DFT results

With r2SCAN meta-GGA, we obtain for orthorhombic magnesium fluorozirconate (space group Imm2, no. 44) a net moment of 0.00 μB per atom.

Calculations on orthorhombic Li$_{3}$AuS$_{2}$ (space group Ibam, no. 72) with r2SCAN+rVV10 yield a net moment of 0.00 μB per atom.

With DFT (PBE), we obtain for orthorhombic strontium tin oxide (space group Pnma, no. 62) a net moment of 0.00 μB per atom.

Calculations on monoclinic KNi$_{3}$As$_{2}$ (space group C2/m, no. 12) with r2SCAN meta-GGA yield a net moment of 0.00 μB per atom.

Calculations on trigonal NaFeIO$_{6}$ (space group P312, no. 149) with r2SCAN meta-GGA (remark: the magnetic order is undecided) yield a net moment of 0.22 μB per atom.

Calculations on Pa2VO6 (space group C2/m) with r2SCAN+rVV10 yield a net moment of 0.00 μB per atom.

With r2SCAN+rVV10, we obtain for tetragonal KTa$_{2}$O$_{4}$Cl$_{2}$F (space group I4/mmm, no. 139) a net moment of 0.00 μB per atom.

Calculations on CsCl-type uranium monoantimonide with r2SCAN meta-GGA yield a net moment of 1.51 μB per atom.

With DFT (PBE), we obtain for rhombohedral CrRhF$_{6}$ (space group R-3, no. 148) a net moment of 0.38 μB per atom.

With r2SCAN meta-GGA, we obtain for orthorhombic LaRh$_{2}$Zn (space group Cmcm, no. 63) a net moment of 0.00 μB per atom.

With r2SCAN meta-GGA, we obtain for tetragonal KV$_{2}$P$_{2}$ (space group I4/mmm, no. 139) a net moment of 0.00 μB per atom.

Calculations on tetragonal La$_{2}$MnGaO$_{6}$ (space group I4/mmm, no. 139) with r2SCAN meta-GGA yield a net moment of 0.40 μB per atom.

Calculations on hexagonal ZrRh$_{3}$B$_{2}$ (space group P6/mmm, no. 191) with DFT (PBE) yield a net moment of 0.00 μB per atom.

With r2SCAN meta-GGA, we obtain for monoclinic table salt (space group C2/m, no. 12) a net moment of 0.00 μB per atom.

With DFT (PBE), we obtain for monoclinic thorium oxydifluoride (space group P2$_{1}$/c, no. 14) a net moment of 0.00 μB per atom.

With DFT (PBEsol), we obtain for LaLu2Pt2 (space group Pnma) a net moment of 0.00 μB per atom.

With r2SCAN meta-GGA, we obtain for CHA-type silicon dioxide a net moment of 0.00 μB per atom.

Calculations on H2Si2O3 (space group R-3) with r2SCAN+D4 yield a net moment of 0.00 μB per atom.

Calculations on NaAuTe (space group P63/mmc) with HSE06+D3 yield a net moment of 0.00 μB per atom.

With r2SCAN meta-GGA, we obtain for rhombohedral YSbOI (space group R3m, no. 160) a net moment of 0.00 μB per atom.

Calculations on trigonal Mn$_{2}$VF$_{6}$ (space group P-31m, no. 162) with r2SCAN meta-GGA yield a net moment of 0.78 μB per atom.

With r2SCAN meta-GGA, we obtain for rhombohedral CeZr$_{4}$N$_{5}$ (space group R-3m, no. 166) a net moment of 0.00 μB per atom.

With r2SCAN meta-GGA, we obtain for orthorhombic Mn$_{2}$CoSb (space group Cmcm, no. 63) (remark: the magnetic order is undecided) a net moment of 2.42 μB per atom. As measured, Mn2CoSb (F-43m) has a saturation moment per atom of 0.98 μB (polycrystal, 5 K, SQUID).

With r2SCAN meta-GGA, we obtain for K3OsO6 (space group P21) (remark: the magnetic order is undecided) a net moment of 0.10 μB per atom.